GGA-PBE predicts that MnFe₂CoNi₈ in Pmm2 (+1.6% (010) biaxial strain, out-of-plane dimension fixed) has a density of states within about 0.4 eV of the Fermi level of 0.864 states/eV per atom, a spin polarisation near the Fermi level of -42.43 %, a largest spin moment on one atom of 3.357 μB, an energy relative to the unstrained cell of 7.178 meV/atom and a mean in-plane stress, positive in tension of 6.113 GPa.
PBE0 gives 2H-WTe2 in P63/mmc (-4.5% biaxial strain in the (0001) plane) a theoretical smallest direct gap of 2.151 eV.
PET-OMat-S (machine-learned potential) gives GaB₂N₂P in P3m1 a volume of 10 Å³/atom.
GGA-PBEsol gives spinel Sn3N4 in Fd-3m a theoretical smallest direct gap of 0.472 eV. Experimentally, it has a band gap of 1.55 eV (γ, spinel).
PBEsol+D3(BJ) predicts that Au3Cu in Pm-3m has a volume of 15 Å³/atom. Experiment gives it a volume of 17.07 Å³/atom (diffraction).
DFT-LDA gives LaNaOS in P4/nmm a hole mass (harmonic mean over directions) of 0.743 m_e.
DFT-LDA gives a nanosheet of IrAsI (strained -3% along both in-plane axes) a mean distance to the nearest neighbour of 2.512 Å, a height between the outermost atoms of 2.959 Å, a shortest distance from As to its first shell of neighbours of 2.363 Å and a longest distance from As to its first shell of neighbours of 2.363 Å.
GGA-PBE predicts that YAlO3 in Cm has a mean distance from the Y site to its first shell of neighbours of 2.272 Å.
EAM (force field) gives L10 AuAg a bulk modulus of 137 GPa.
MACE-MPA-0 (machine-learned potential) gives ZrSi₄CGe₄ in Imm2 a shear modulus (Hill average) of 22.64 GPa, a Young's modulus (Hill average) of 61.78 GPa, a Poisson's ratio (Hill average) of 0.364, a longitudinal speed of sound in a polycrystal of 5.039 km/s, a transverse speed of sound in a polycrystal of 2.330 km/s and an elastic Debye temperature of 287.2 K.
WC predicts that MgCdZn₂Si₂O₈ in C2 (-1.5% (010) biaxial strain, out-of-plane dimension fixed) has a theoretical band gap of 2.7 eV.
GGA-PBEsol gives SnSi₃C₄ in Cm a volume of 12 Å³/atom.